Calculated properties

crystal	space group	system	method	volume [Å³ per atom]	observed
TaNO	C2/m	+0.8% biaxial strain in the (100) plane	DFT (PBEsol)	13.5	unstrained TaNO (C2/m): volume = 13.51 Å³/atom (diffraction)